DFT results

BiSb3SeTe5 (space group Cm) by r2SCAN+rVV10 => theoretical widest gap near the Fermi level 0.360 eV, theoretical gap between filled and empty levels 0.360 eV
GeBi4Te7 (space group P-3m1) by vdW-DF => theoretical widest gap near the Fermi level 0.537 eV, theoretical gap between filled and empty levels 0.537 eV; vs experiment: band gap 0.17 eV (layered, alternating Bi2Te3 quintuple and GeBi2Te4 septuple layers, PbBi4Te7 type, single crystal, 23 K, ARPES)